Formula	Space group	Case	Method	Remark	Result	experimental value
In5PAsSb3	R3m	-	GGA-PBEsol	-	calculated band gap 0.00 eV	-
ReSnS2Se2	P3m1	at 1.5 GPa	DFT-LDA	-	density of states within about 0.2 eV of the Fermi level 0.529 states/eV per atom	-
MgZnAl4O8	F-43m	+0.75% biaxial strain in the (111) plane	HSE06@PBE	-	calculated band gap 6.22 eV	-
HfGeTi2O8	P2	-1.2% biaxial strain in the (001) plane	CHGNet 0.3.0+D3(BJ) (machine-learned potential)	-	energy relative to the unstrained cell 2.864 meV/atom; mean in-plane stress, positive in tension -3.009 GPa	-
TiMo4Cr3N8	P3m1	-	r2SCAN meta-GGA	-	lattice constant a 2.807 Å; lattice constant c 21.77 Å; density 7.821 g/cm³; mean distance to the nearest neighbour 2.093 Å; shortest distance from Ti to its first shell of neighbours 2.136 Å; longest distance from Ti to its first shell of neighbours 2.140 Å	-
MgZnSSe	R3m	-	rev-vdW-DF2	-	volume 23.0 Å³ per atom	-
zinc-blende SiGe	-	at 2 GPa	GW (G0W0 from PBE)	-	calculated smallest direct gap 3.123 eV	-
Fe4SbB3O10	Cm	-	PBE+U	-	largest spin moment on one atom 3.760 μB	-
Mn2PBr	R3m	at 2 GPa	MACE-MPA-0 (machine-learned potential)	not the ground state	volume 19.1 Å³ per atom	-
PbP	C2/m	-	PET-MAD-S 1.6 (machine-learned potential)	doubtful: it includes the strain energy of another functional's geometry	energy of formation 0.10 eV per atom	-
Pb3ZrF10	Pmmm	-	DFT-LDA	-	volume 13.3 Å³ per atom	Pb3ZrF10 (Cmcm): volume = 14.49 Å³/atom (diffraction)
Ge2As2Te5	P-3m1	at 1 GPa	DFT-LDA	doubtful: the gap is so narrow that the bands may be crossed or inverted	calculated band gap 0.14 eV	-
TaCd3	Pm-3m	-1% biaxial strain in the (001) plane	r2SCAN meta-GGA	-	density 11.21 g/cm³; mean distance to the nearest neighbour 2.985 Å; shortest distance from Cd to its first shell of neighbours 2.985 Å; longest distance from Cd to its first shell of neighbours 3.015 Å; strain normal to the (001) plane 1.028 %	-
LiSbSe2	Cm	+3% biaxial strain in the (001) plane, other dimensions held	DFT-LDA	-	mean distance to the nearest neighbour 2.636 Å; shortest distance from Sb to its first shell of neighbours 2.536 Å; longest distance from Sb to its first shell of neighbours 3.126 Å	-
defect chalcopyrite ZnGa2S4	-	+2% biaxial strain in the (001) plane, other dimensions held	HSE06@PBE	-	calculated smallest direct gap 3.268 eV	-
TlS2VO8	P-1	-	PBE+U	-	energy of formation -2.01 eV per atom	-
NaAuCl2	P4/mmm	on the lattice of NaAgCl2	GGA-PBE	doubtful	density of states within about 0.2 eV of the Fermi level 0.147 states/eV per atom	-
AlGe2TaO6	Fm-3m	-	vdW-DF-C09	doubtful	hole mass (harmonic mean over directions) 1.443 m_e	-
MnAu	Pm-3m	+1% uniaxial strain along [001]	GGA-PBE	-	density of states within about 0.4 eV of the Fermi level 0.582 states/eV per atom; largest spin moment on one atom 3.926 μB; energy relative to the unstrained cell 0.076 meV/atom; uniaxial stress, positive in tension 0.130 GPa	unstrained MnAu (distorted CsCl type, P4/mmm): ordered moment = 3.5 μB (for Mn)
InSc3O6	R-3	-	GGA-PBE	doubtful	hole mass (harmonic mean over directions) 1.732 m_e	-
Ge3Si3N8	C2	-	GGA-PBE	-	volume 10.6 Å³ per atom	-
SnO2	P3121	-	GGA-PBE	-	calculated band gap 1.94 eV	SnO2 (phase not stated): band gap = 3.5 eV (approximate value, undoped n-type)
KLiTa2O6	R3	-1.5% biaxial strain in the (0001) plane	r2SCAN meta-GGA	-	volume 12.1 Å³ per atom	-
WSeTe	P-6m2	-1% biaxial strain in the (0001) plane	r2SCAN meta-GGA	-	calculated band gap 0.80 eV	-
Th5Sb3	P6_3/mcm	-	r2SCAN+D3(BJ)+SOC	-	density of states within about 0.4 eV of the Fermi level 0.974 states/eV per atom	-
Al3NPSb	Cm	+0.5% uniaxial strain along [100]	r2SCAN meta-GGA	-	longest distance from P to its first shell of neighbours 2.411 Å; mean transverse strain -0.146 %	-
GaAl4P2Sb3	R3m	-	GGA-PBEsol	doubtful: the gap is so narrow that the bands may be inverted	mean electron mass 0.38 electron masses	-
TiPtSi2	Pmn2_1	+3% biaxial strain in the (001) plane	GGA-PBE	-	volume 16.1 Å³ per atom	-
TlCaF3	Pm-3m	on the lattice of CsCaF3	GGA-PBEsol	-	lowest optical phonon at the zone centre (negative if imaginary) -60.80 cm⁻¹	-
MoReS4	-	freestanding sheet	GGA-PBEsol	-	density of states within about 0.2 eV of the Fermi level 0.546 states/eV per atom	-
rutile (TiO2)	-	-	GGA-PBE	-	mean electronic relative permittivity 7.732; long-wavelength refractive index (mean over directions) 2.781	electronic permittivity = 7.33 (rutile, low temperature), refractive index = 2.584 (rutile, at 618 nm)
CsLiZnF4	P4/mmm	at 8 GPa	PBE+D3	-	mean electron mass 0.53 electron masses	-